First-principles data

## ordered GaP0.4As0.6 (Imm2), +2% strain applied along the [010] axis
GFN1-xTB (tight binding) results
volume: 23.5 Å³/atom

## carbon (R-3m)
GFN1-xTB (tight binding) results
volume: 8.6 Å³/atom
measured: C (Fd-3m): volume 5.67 Å³/atom (323 K, diffraction)

## TaW6Mo intermetallic (R-3m)
PBEsol results
volume: 15.8 Å³/atom

## tantalum vanadium tungsten carbide (TaV4WC6) (P-6), -1.6% (0001) biaxial strain
r2SCAN results
volume: 9.6 Å³/atom

## Ba2Bi (I4/mmm), +1% biaxial strain in the (001) plane
PBE results
volume: 47.2 Å³/atom

## zirconium tin selenide (Zr5Sn3Se) (P6_3/mcm)
PBEsol results
volume: 21.0 Å³/atom

## Fe3Co3Pt2 intermetallic (Pmmm), +2.25% strain applied along the [100] axis
PBEsol results
volume: 12.1 Å³/atom

## SrPbTi2O6 (Pmm2), at 12 GPa
PET-MAD-S 1.6 (machine-learned potential) results
volume: 11.4 Å³/atom

## ordered CdS0.5Se0.5 (P3m1)
r2SCAN results
volume: 27.2 Å³/atom

## Ni3Cu3Al2 intermetallic (P-4m2), -1.5% (110) biaxial strain
PBEsol results
volume: 11.2 Å³/atom

## K2ClBr (R-3m)
PBEsol results
volume: 32.4 Å³/atom

## c-hafnium dioxide
PBE results
volume: 11.0 Å³/atom
measured: volume 11.15 Å³/atom (diffraction)

## coloradoite (mercury(II) telluride)
MACE-MPA-0 (machine-learned potential) results
volume: 37.1 Å³/atom
measured: volume 34.01 Å³/atom (diffraction)

## titanium orthosilicate (F-43m)
r2SCAN results
volume: 20.5 Å³/atom

## PdCu7In4 intermetallic (P-3m1)
PBEsol results
volume: 14.7 Å³/atom

## ordered Mg0.25Zn0.75O (Pm)
PET-OMat-S (machine-learned potential) results
volume: 12.4 Å³/atom

## wurtzite aluminium antimonide (P6_3mc), -1.5% (0001) biaxial strain
PBE results
volume: 29.4 Å³/atom
measured: unstrained AlSb (F-43m): volume 28.86 Å³/atom (diffraction)

## calcium copper lead selenide (CaCu2PbSe4) (I-4)
MACE-MPA-0 (machine-learned potential) results
volume: 27.6 Å³/atom

## ordered Mg0.5Cd0.5Te (I-42d)
PET-OMat-S (machine-learned potential) results
volume: 35.4 Å³/atom

## ordered Si0.25Ge0.75 (P-4m2)
r²SCAN+rVV10 results
volume: 21.9 Å³/atom

## Ba2TaRuO6 (P4/mmm)
rSCAN results
volume: 13.4 Å³/atom

## Hf3O8Si (Pmmm)
PBEsol results
volume: 9.9 Å³/atom

## PtCuAl3 (I4mm)
PBE results
volume: 14.7 Å³/atom

## strontium zinc nitride (SrZn2N2) (P2/m), +1.6% strain applied along the [100] axis
PBEsol results
volume: 14.6 Å³/atom